Calculated properties

1. trigonal ordered In₀.₂₅Al₀.₇₅Sb₀.₂₅As₀.₇₅ (P3m1, no. 156): r2SCAN+SOC volume per atom 25.8 Å³ per atom
2. orthorhombic Sr₃SSe₂ (Immm, no. 71): DFT-LDA volume per atom 27.7 Å³ per atom
3. Pt2Al (Fm-3m): EAM (force field) volume per atom 16.2 Å³ per atom
4. rhombohedral In₇AsSb₆ (R3m, no. 160): PET-MAD-S 1.6 (machine-learned potential) volume per atom 34.0 Å³ per atom
5. cubic K₂HfWO₆ (Fm3̄m, no. 225): PET-MAD-S 1.6 (machine-learned potential) volume per atom 12.9 Å³ per atom
6. tetragonal TaGe₂ (I4/mcm, no. 140): AM05 volume per atom 17.6 Å³ per atom; vs experiment: TaGe2 (P6222): volume 15.79 Å³/atom (diffraction)
7. HfTa2N (P4/nmm): r2SCAN meta-GGA volume per atom 15.1 Å³ per atom
8. rock-salt MgSe: PET-OMAD-S (machine-learned potential) volume per atom 20.2 Å³ per atom